First-principles data

Compound & Space group & Case & Method & Volume per atom [Å³ per atom] & expt. \\
\hline
SrPb4Se4S & Immm & -3% biaxial strain in the (100) plane & DFT-r2SCAN & 28.1 & - \\
elemental gallium (Ga) & R$\bar{3}$m, rhombohedral & -2.25% (0001) biaxial strain & BEEF-vdW & 22.7 & unstrained Ga (Cmcm): volume = 18.63 Å³/atom (220 K, diffraction) \\
Sc$_{2}$MnGa & P4/mmm, tetragonal & - & MS-B86bl & 19.2 & - \\
Cd3Hg2ZnTe6 & Cm & +3% biaxial strain in the (001) plane & Stillinger-Weber (force field) & 34.0 & - \\
Sr$_{4}$Al$_{5}$Sn & Amm2, orthorhombic & - & DFT-HSE06 & 30.8 & - \\
CrFeCo$_{4}$Al$_{2}$ & R$\bar{3}$m, rhombohedral & - & DFT-r2SCAN & 11.3 & - \\
Sr2WO4 & I4/mmm & +1% biaxial strain in the (100) plane & DFT-r2SCAN & 14.3 & - \\
PbCN2 & P63/mmc & - & DFT-PBEsol & 17.1 & PbCN2 (Pna21): volume = 15.75 Å³/atom (diffraction) \\